{"compound": "tetragonal In2SbP", "space_group": "I-42d", "method": "HSE06", "volume [Å³ per atom]": 30.0}
{"compound": "monoclinic Ca3As2O6", "space_group": "P2_1/c", "method": "r2SCAN", "volume [Å³ per atom]": 15.6}
{"compound": "monoclinic CdMn7In16O32", "space_group": "C2", "method": "r2SCAN+U", "volume [Å³ per atom]": 13.2}
{"compound": "monoclinic Tl2Pb2O3", "space_group": "P2_1/c", "method": "r2SCAN", "volume [Å³ per atom]": 22.1}
{"compound": "orthorhombic Ag3B5O9", "space_group": "P2_12_12_1", "experimental value": "volume = 10.33 Å³/atom (293 K, diffraction)", "method": "HSE06", "volume [Å³ per atom]": 10.6}
{"compound": "orthorhombic Cu2SiO3", "space_group": "Cmc2_1", "method": "HSE06", "volume [Å³ per atom]": 12.7}
{"compound": "YGe3", "space_group": "Cmcm", "method": "PBEsol", "volume [Å³ per atom]": 20.0}
{"compound": "rhombohedral Ti6Ge2N9", "space_group": "R-3m", "method": "r2SCAN", "volume [Å³ per atom]": 10.3}
{"compound": "trigonal Dy2O2Se", "space_group": "P-3m1", "method": "r2SCAN", "volume [Å³ per atom]": 17.2}
{"compound": "orthorhombic KCuHfTeSe2", "space_group": "Cmcm", "method": "r2SCAN+rVV10", "volume [Å³ per atom]": 25.9}
{"compound": "trigonal PbCu2SiSe4", "space_group": "P3_121", "method": "r2SCANh", "volume [Å³ per atom]": 23.5}
{"compound": "trigonal ZrTeSe", "space_group": "P3m1", "method": "r2SCAN+D4", "volume [Å³ per atom]": 28.9}
{"compound": "rhombohedral Hf2Fe3Co", "space_group": "R-3m", "method": "r2SCAN", "volume [Å³ per atom]": 14.3}
{"compound": "trigonal YSiS", "space_group": "P31m", "method": "r2SCAN", "volume [Å³ per atom]": 22.3}
{"compound": "InAlTe2IBr", "space_group": "P3m1", "method": "r2SCAN+rVV10", "volume [Å³ per atom]": 35.9}
{"compound": "monoclinic ScSnS3", "space_group": "C2/m", "method": "r2SCAN", "volume [Å³ per atom]": 24.3}
{"compound": "tetragonal YInTe4", "space_group": "I4/mcm", "method": "r2SCAN+rVV10", "volume [Å³ per atom]": 32.6}
{"compound": "MnTiVO4", "space_group": "P4122", "method": "r2SCAN+U", "volume [Å³ per atom]": 11.3}
{"compound": "tetragonal BaPdC2", "space_group": "P4_1", "method": "r2SCAN+rVV10", "volume [Å³ per atom]": 17.4}
{"compound": "tetragonal Co5Ga8", "space_group": "P4/mmm", "method": "r2SCAN", "volume [Å³ per atom]": 13.8}
{"compound": "CdTe2", "space_group": "Pa-3", "method": "r2SCAN+rVV10", "volume [Å³ per atom]": 30.8}
{"compound": "orthorhombic CsZn2GeP3", "space_group": "Ama2", "method": "r2SCAN", "volume [Å³ per atom]": 22.5}
{"compound": "rhombohedral Mg2SeS", "space_group": "R-3m", "method": "r2SCAN", "volume [Å³ per atom]": 19.0}
{"compound": "cubic Ge4Re3Te3", "space_group": "Im-3m", "method": "r2SCAN+rVV10", "volume [Å³ per atom]": 19.0}